crystal  symmetry  system  functional  remark  cell volume per atom [Å³ per atom]  observed
ordered Cd0.5Zn0.5Se0.5Te0.5  R3m  -  Stillinger-Weber (force field)  -  27.8  -
Li2GeO3  Cmc21  -2.4% biaxial strain in the (001) plane  rigid-ion Morse (force field)  -  10.6  unstrained Li2GeO3 (Cmc21): volume 10.66 Å³/atom (diffraction)
ZrAlGeN  P-6m2  at 1.5 GPa  rev-vdW-DF2  -  18.5  -
Au5Pd3Sn8  P-3m1  +0.75% biaxial strain in the (0001) plane  PET-MAD-S 1.6 (machine-learned potential)  -  22.0  -
TaTi2CrC4  Cmmm  uniaxially strained by -2% along [001]  MACE-MPA-0 (machine-learned potential)  -  9.8  -
Ga2NP  P3m1  -  DFT-PBE  -  16.1  -
ordered GaP0.25As0.5Sb0.25  I-42m  -  GFN1-xTB (tight binding)  -  24.7  -
MgPdF4  Cmmm  +2% biaxial strain in the (010) plane  PET-MAD-S 1.6 (machine-learned potential)  -  12.7  -
CsI  Fm-3m  ε_biax = +1.5% in the (001) plane  DFT-PBEsol  -  57.3  unstrained CsI (Pm-3m): volume 47.62 Å³/atom (diffraction)
K6S2HCl  C2  -  PET-OMat-S (machine-learned potential)  -  39.2  -
ordered Sn0.25Si0.25Ge0.5  R3m  -  PET-MAD-S 1.6 (machine-learned potential)  -  25.0  -
ordered Sn0.3Si0.2Ge0.5  R3m  uniaxially strained by +0.8% along [0001]  DFT-PBE  -  26.8  -
B2 GaNi  -  -  DFT-r2SCAN  -  11.9  volume 12.09 Å³/atom (diffraction)
In7PAs6  R3  ε_biax = +3% in the (11-20) plane  PET-OMat-S (machine-learned potential)  -  30.4  -
ZrPtSe4  P2/m  at 1.5 GPa  GFN1-xTB (tight binding)  doubtful: it relaxed to a cell whose proportions differ from the given one's by over 8%  20.9  -
WV3  Fm-3m  -  DFT-r2SCAN  -  13.9  -
Er4Ni3B6  R-3m  -  DFT-PBE  -  13.7  -
ZrGeO4  Cmmm  -  rigid-ion Morse (force field)  -  11.1  ZrGeO4 (I41/a): volume 10.41 Å³/atom (diffraction)
InF3  R-3c  at 8 GPa  DFT-r2SCAN  -  12.5  InF3 (R-3c) at ambient pressure: volume 15.19 Å³/atom (diffraction)
PtCuCo  P6_3/mmc  -  MACE-MPA-0 (machine-learned potential)  -  13.3  -
Ti2SnBa3O9  P4/mmm  at 8 GPa  rigid-ion Morse (force field)  -  12.7  -
gamma-CuBr  -  -  PET-OMAD-S (machine-learned potential)  -  21.8  volume 23.09 Å³/atom (diffraction)
tau-AlMn  P4/mmm  -  DFT-PBEsol  -  12.8  -
BiNaS2  R-3m  uniaxially strained by +3% along [11-20]  DFT-PBE  -  24.8  -
NiPtCd4Li2  R-3m  -  DFT-PBE  -  16.9  -
LaCuTa2O7  I-4m2  -  DFT-r2SCAN  -  13.2  -
monoclinic HfO2  -  at 7.5 GPa  SevenNet-l3i5 (machine-learned potential)  -  11.2  HfO2 (P21/c) at ambient pressure: volume 11.53 Å³/atom (diffraction)
GeSi7  Amm2  -1% biaxial strain in the (100) plane  DFT-PBEsol  -  20.2  -
Sc2InGaS6  Cm  +1% biaxial strain in the (001) plane  DFT-PBEsol  -  21.3  -
Zn2HgCd3Se6  P3m1  ε_biax = -0.75% in the (0001) plane  PET-MAD-S 1.6+D3(BJ) (machine-learned potential)  -  26.2  -
ordered Si0.5Ge2.5N4  Pm  -  PET-MAD-S 1.6 (machine-learned potential)  -  12.0  -
TaVGe4  Pmc2_1  uniaxially strained by +2% along [001]  DFT-r2SCAN  -  16.2  -